HfPtPd2Ge2 [P2/m], +1.2% shear strain between [100] and [010]
functional: rev-vdW-DF2
density of states within about 0.4 eV of the Fermi level: 0.558 states/eV per atom

Cr5Te8 [No. 164]
functional: DFT (PBEsol)
density of states within about 0.4 eV of the Fermi level: 0.457 states/eV per atom
spin polarisation near the Fermi level: 64.15 %
largest spin moment on one atom: 3.121 μB

VWS4 [P21/c], at 5 GPa
functional: DFT (r2SCAN)
density of states within about 0.4 eV of the Fermi level: 0.464 states/eV per atom
spin polarisation near the Fermi level: 69.77 %
largest spin moment on one atom: 2.001 μB

NbCo6Ge3Si3 [No. 183], +4.5% [0001]/[1-100] shear strain
functional: DFT (PBEsol)
density of states within about 0.4 eV of the Fermi level: 0.680 states/eV per atom
energy relative to the unstrained cell: 8.467 meV/atom
shear stress: 4.976 GPa

FeGeSi [Ima2], spins alternating (001) planes
functional: DFT (PBEsol)
density of states within about 0.4 eV of the Fermi level: 0.444 states/eV per atom
largest spin moment on one atom: 1.195 μB
energy relative to the ferromagnetic start: -16.55 meV per Fe atom

Zr3Pb3C4Ge2 [No. 156]
functional: DFT-LDA
density of states within about 0.4 eV of the Fermi level: 0.407 states/eV per atom

TaWCN [No. 174]
functional: vdW-DF2
density of states within about 0.4 eV of the Fermi level: 0.157 states/eV per atom

LiFe2ZnAs2 [No. 51], biaxial ε∥ = +2%, (001) plane
functional: DFT (r2SCAN)
density of states within about 0.4 eV of the Fermi level: 0.475 states/eV per atom

Sn3C2Ge [No. 8]
functional: DFT-LDA
density of states within about 0.4 eV of the Fermi level: 0.146 states/eV per atom

CdCoO3 [No. 123], P4/mbm starting geometry
functional: LDA+U
density of states within about 0.4 eV of the Fermi level: 0.450 states/eV per atom
spin polarisation near the Fermi level: -53.57 %
largest spin moment on one atom: 1.913 μB

Mn3Cu3HgAl5 [No. 99]
functional: DFT (PBE)
density of states within about 0.4 eV of the Fermi level: 0.488 states/eV per atom
spin polarisation near the Fermi level: -23.56 %
largest spin moment on one atom: 2.696 μB

Fe2IrPd [P4/mmm], -0.8% biaxial strain in the (001) plane
functional: revPBE
remark: doubtful: the average over energy may be far from the value at the Fermi level itself, and can even change the other way
density of states within about 0.4 eV of the Fermi level: 0.770 states/eV per atom

RhCo [No. 166]
functional: DFT (PBEsol)
remark: not the ground state
density of states within about 0.4 eV of the Fermi level: 1.437 states/eV per atom
spin polarisation near the Fermi level: -12.00 %
largest spin moment on one atom: 1.558 μB

Ir5CoAl6 [No. 65], [100] axis strained uniaxially by -1%
functional: DFT (PBE)
density of states within about 0.4 eV of the Fermi level: 0.254 states/eV per atom
spin polarisation near the Fermi level: 25.04 %
largest spin moment on one atom: 0.641 μB
energy relative to the unstrained cell: 1.277 meV/atom
uniaxial stress, positive in tension: -3.009 GPa

W3TaGeSi7 [No. 8]
functional: LAK
density of states within about 0.4 eV of the Fermi level: 0.191 states/eV per atom

NbSiC2 [P3m1]
functional: MS2
density of states within about 0.4 eV of the Fermi level: 0.206 states/eV per atom

Mn5Ge3 [No. 193], at the lattice parameters of Mn5Si3
functional: DFT (PBEsol)
density of states within about 0.4 eV of the Fermi level: 0.894 states/eV per atom
spin polarisation near the Fermi level: -3.24 %
largest spin moment on one atom: 2.737 μB
lab value: Mn5Ge3 (P63/mcm): ordered moment 3.32 μB (for Mn, roughly, the larger of two Mn sites, at 5 K, by neutron diffraction, on a powder)

NbTi2ReS8 [No. 156]
functional: PBE+D3(BJ)
density of states within about 0.4 eV of the Fermi level: 0.520 states/eV per atom

PdNi2 [No. 71], ferromagnetic (110) planes stacked antiferromagnetically
functional: DFT (PBE)
remark: doubtful
density of states within about 0.4 eV of the Fermi level: 1.964 states/eV per atom

Zr4Al3C6 [No. 194], under an applied pressure of 5 GPa
functional: DFT (PBEsol)
density of states within about 0.4 eV of the Fermi level: 0.096 states/eV per atom

HfZr2NbO8 [No. 115], biaxial ε∥ = -1.5%, (001) plane
functional: DFT (PBE)
remark: doubtful: the average over energy may be far from the value at the Fermi level itself, and can even change the other way
density of states within about 0.4 eV of the Fermi level: 0.263 states/eV per atom

CoPt2Ni [Cmmm], +1.5% biaxial strain in the (100) plane
functional: optB86b-vdW
remark: not the ground state
density of states within about 0.4 eV of the Fermi level: 1.584 states/eV per atom
largest spin moment on one atom: 1.813 μB

Hf2CrN3 [No. 12], Immm ordering
functional: DFT (r2SCAN)
density of states within about 0.4 eV of the Fermi level: 0.271 states/eV per atom
spin polarisation near the Fermi level: -0.55 %
largest spin moment on one atom: 2.823 μB

iron hemiboride [No. 140], ferromagnetic (001) planes stacked antiferromagnetically
functional: DFT-LDA
density of states within about 0.4 eV of the Fermi level: 1.431 states/eV per atom
largest spin moment on one atom: 0.529 μB
energy relative to the ferromagnetic start: 46.70 meV per Fe atom
lab value: Fe2B (tetragonal CuAl2-type, I4/mcm): ordered moment 1.9 μB (for Fe)